Sn2Ru2LaCa (space group P4mm, #99), (001) in-plane biaxial strain of +1.5% by DFT-PBEsol → volume 24.2 Å^3/atom
Al2InSc2N5 (space group R-3m, #166), (0001) in-plane biaxial strain of -1.2% by DFT-r2SCAN → volume 10.2 Å^3/atom
Cu8NbTaTi2 (space group C2/m, #12), (010) in-plane biaxial strain of -1% by PET-OMAD-S (machine-learned potential) → volume 12.9 Å^3/atom
Al4Cu2NiCoPt2 (space group Cm, #8) by DFT-r2SCAN → volume 14.3 Å^3/atom
Tl2MgBaCl6 (space group R-3, #148) by GAM → volume 32.2 Å^3/atom
V3HfC2N2 (space group P3m1, #156) by DFT-PBEsol → volume 9.7 Å^3/atom
CdPSe3 (space group R-3, #148) by MACE-MPA-0+D3(BJ) (machine-learned potential) → volume 24.5 Å^3/atom
Zn5HgCdO7 (space group R3m, #160) by DFT-PBEsol → volume 13.0 Å^3/atom
Sn2AuCo2 (space group P3m1, #156), P = 3 GPa by DFT-HSE06 (remark: doubtful) → volume 18.0 Å^3/atom
CuAu-ordered copper aluminum selenide, -1.6% strain applied along the [110] axis by r2SCAN+D3(BJ) → volume 21.1 Å^3/atom [experiment: unstrained CuAlSe2 (I-42d): volume = 21.54 Å³/atom (diffraction)]
Sc6Mg2O (space group Fm-3m, #225) by DFT (LDA) → volume 19.4 Å^3/atom
Ga2AlInSc2N6 (space group Pm, #6) by DFT-r2SCAN → volume 10.4 Å^3/atom
Ni3PtO6 (space group R3, #146) by r2SCAN+rVV10 → volume 9.6 Å^3/atom
Mg2Si2P3Bi (space group C2, #5) by DFT-PBEsol → volume 23.0 Å^3/atom
IF (space group Cmcm) by PET-OMat-S+D3(BJ) (machine-learned potential) (remark: doubtful: it relaxed to a cell whose proportions differ from the given one's by over 8%) → volume 28.1 Å^3/atom
CO2 (space group P42/mnm), at 6 GPa by PBEsol+D3(BJ) → volume 10.5 Å^3/atom [experiment: CO2 (Pa-3) at ambient pressure: volume = 14.82 Å³/atom (150 K, diffraction)]
La2STeH2 (space group P-3m1, #164) by DFT-PBEsol → volume 19.5 Å^3/atom
GaAl2BN4 (space group I-4), -1% biaxial strain in the (001) plane by AM05 → volume 9.3 Å^3/atom
indium orthovanadate (space group I4_1/amd, #141) by LDA+U → volume 12.1 Å^3/atom [experiment: InVO4 (Cmcm): volume = 13.53 Å³/atom (diffraction)]
double perovskite Ba2ScTaO6 (space group Fm-3m) by AM05 → volume 13.8 Å^3/atom
Cu2PtMg (space group P4/mmm, #123) by DFT-HSE06 → volume 13.8 Å^3/atom
Zn4AuZr (space group P6/mmm, #191), (11-20) in-plane biaxial strain of +1.6% by DFT-PBEsol → volume 15.9 Å^3/atom
Ir5Mn (space group Cmmm, #65) by DFT-r2SCAN → volume 14.0 Å^3/atom
CuSeO3 (space group P21/m) by DFT-r2SCAN (remark: doubtful) → volume 11.5 Å^3/atom [experiment: CuSeO3 (P-1): volume = 13.20 Å³/atom (diffraction)]